Simulation summary

[r2SCAN+D3(BJ)] PH4Br in P4/nmm (remark: without LO-TO splitting): highest-frequency Γ mode without LO–TO splitting = 2474 cm-1
[rVV10] monoclinic MoOBr₂I₂ in C2/m, No. 12, +0.75% biaxial strain in the (001) plane (remark: without LO-TO splitting): highest-frequency Γ mode without LO–TO splitting = 401 cm-1
[r2SCAN] orthorhombic PtSc in Cmcm, No. 63 (remark: without LO-TO splitting): highest-frequency Γ mode without LO–TO splitting = 224 cm-1
[PBEsol] rock-salt GaTe, -1% uniaxial strain along [111] (remark: without LO-TO splitting): highest-frequency Γ mode without LO–TO splitting = 93 cm-1 [experiment: unstrained GaTe (C2/m): highest zone-centre phonon = 284 cm⁻¹ (Raman scattering)]
[PBEsol] Ga7PAs6 in I-4m2 (remark: without LO-TO splitting): highest-frequency Γ mode without LO–TO splitting = 350 cm-1
[r2SCAN] monoclinic Zn₃HgS₂Se₂ in Pm, No. 6, +2% uniaxial strain along [100] (remark: without LO-TO splitting): highest-frequency Γ mode without LO–TO splitting = 314 cm-1
[SevenNet-0 (machine-learned potential)] rhombohedral BiCd₂SbO₆ in R-3, No. 148 (remark: without LO-TO splitting): highest-frequency Γ mode without LO–TO splitting = 620 cm-1
[PET-OMAD-S (machine-learned potential)] tetragonal Sn₂InAu in P4mm, No. 99 (remark: without LO-TO splitting): highest-frequency Γ mode without LO–TO splitting = 112 cm-1
[HSE06] orthorhombic Au₂Pd₃Zr in Cmmm, No. 65 (remark: without LO-TO splitting): highest-frequency Γ mode without LO–TO splitting = 194 cm-1
[PBEsol] hexagonal SnCdCa in P6₃mc, No. 186, on the lattice of SrCdSn (remark: without LO-TO splitting): highest-frequency Γ mode without LO–TO splitting = 174 cm-1
[PBEsol] orthorhombic PtHfSi in Pnma, No. 62 (remark: without LO-TO splitting): highest-frequency Γ mode without LO–TO splitting = 400 cm-1
[r2SCAN] CaNi3Al2 in P6/mmm, at 4 GPa (remark: without LO-TO splitting): highest-frequency Γ mode without LO–TO splitting = 412 cm-1
[PBEsol] rhombohedral Al₄Cu₂Rh in R-3m, No. 166 (remark: without LO-TO splitting): highest-frequency Γ mode without LO–TO splitting = 353 cm-1
[HSE06] GaTa₂C MAX phase in P6₃/mmc, No. 194, +1.2% uniaxial strain along [1-100] (remark: without LO-TO splitting): highest-frequency Γ mode without LO–TO splitting = 693 cm-1
[PBEsol] trigonal Hg₄SSe₂Te in P3m1, No. 156 (remark: without LO-TO splitting): highest-frequency Γ mode without LO–TO splitting = 247 cm-1
[PET-OMAD-S (machine-learned potential)] orthorhombic NiMo in Pmma, No. 51 (remark: without LO-TO splitting): highest-frequency Γ mode without LO–TO splitting = 250 cm-1